Calculated properties

CuZnSTe (space group R3m, rhombohedral)
functional: PET-OMat-S (machine-learned potential)
lowest optical phonon at the zone centre (negative if imaginary): 50.59 cm⁻¹

TaNbRu2Sb2 (space group P-4m2, tetragonal)
functional: LDA
volume: 18.8 Å³/atom

galena (PbS)
functional: PBEsol
bulk modulus: 60 GPa
experiment: bulk modulus 62.8 GPa (rocksalt (B1))

AuGaPAs (space group P3m1, trigonal)
functional: PBEsol
lowest optical phonon at the zone centre (negative if imaginary): 48.04 cm⁻¹

Ge
functional: GFN1-xTB (tight binding)
volume: 24.4 Å³/atom
experiment: volume 22.64 Å³/atom (298 K, diffraction)

Cr3Si-type Nb3Sb
functional: PBEsol
energy of formation: -0.34 eV/atom

cubic VFeSb, pressurized to 2 GPa
functional: r²SCAN
volume: 15.7 Å³/atom

AgMo3 (space group Pm-3m, cubic)
functional: LDA
volume: 15.0 Å³/atom

RuO2 (space group P42/mnm), +0.5% uniaxial strain along [001]
functional: PBEsol
lattice constant a: 4.458 Å
lattice constant c: 3.107 Å
density: 7.157 g/cm³
mean distance to the nearest neighbour: 1.933 Å
shortest distance from O to its first shell of neighbours: 1.933 Å
longest distance from O to its first shell of neighbours: 1.975 Å
experiment: unstrained RuO2 (rutile, P42/mnm): density 6.97 g/cm³; unstrained RuO2 (tetragonal, P42/mnm): a = 4.49, c = 3.11 Å

GaAl3As4 (space group R3m, rhombohedral)
functional: PBEsol
shear modulus (Hill average): 40.31 GPa
Young's modulus (Hill average): 101.8 GPa
elastic constant C11: 133.1 GPa
elastic constant C12: 44.95 GPa
elastic constant C13: 36.76 GPa

chalcopyrite AgInTe2
functional: PBE0@PBE
theoretical smallest direct gap: 1.516 eV
experiment: smallest direct gap 1.12 eV (300 K, absorption)

half-Heusler YPtSb, pressurized to 2 GPa
functional: rSCAN
theoretical smallest direct gap: 0.595 eV
experiment: YPtSb (F-43m) at ambient pressure: band gap 0.16 eV (high-temperature resistivity)